Calculated properties

Sn$_3$S$_2$Se [P$\bar{3}$m1, trigonal] by PET-OMat-S (machine-learned potential) -> average volume per atom 25.9 A^3/atom
Ca$_6$BiSbN$_2$ [Fm$\bar{3}$m, cubic] by AM05 -> average volume per atom 22.6 A^3/atom
In$_2$Ga$_2$SeTe$_3$ [Fmm2, orthorhombic] by PET-MAD-S 1.6 (machine-learned potential) -> average volume per atom 29.8 A^3/atom
YB$_6$ [Pm$\bar{3}$m, cubic], +2.25% (111) biaxial strain by CHGNet 0.3.0 (machine-learned potential) -> average volume per atom 9.9 A^3/atom
rock-salt NiO by GGA-PBE (remark: not the ground state) -> average volume per atom 9.5 A^3/atom; vs experiment: volume = 9.11 Å³/atom (diffraction)
GeHfO3 [I4/m] by SevenNet-0 (machine-learned potential) -> average volume per atom 16.9 A^3/atom
Tb$_6$PdNi$_{12}$Cd$_4$ [Im$\bar{3}$m, cubic] by GGA-PBE -> average volume per atom 17.1 A^3/atom
Fe$_2$AsO$_5$ [Imma, orthorhombic] by GGA-PBEsol -> average volume per atom 12.1 A^3/atom